Benchmark for C8H12S2 (Cmce)

Volume. Calculations give 9.02 Å³/atom with r2SCAN+rVV10. Measurements give 9.79 Å³/atom (293 K, diffraction).